Compound  Space group  Functional  Volume [Å³/atom]  measured
Ta2NbW3C5  #1  GGA-PBEsol  11.4  -
ZrSi2  #63  GGA-PBEsol  16.3  volume = 16.79 Å³/atom (diffraction)
TiW2  #164  EAM (force field)  16.6  -
Mg3CdO4  Pm-3m  PBE+D3  11.0  -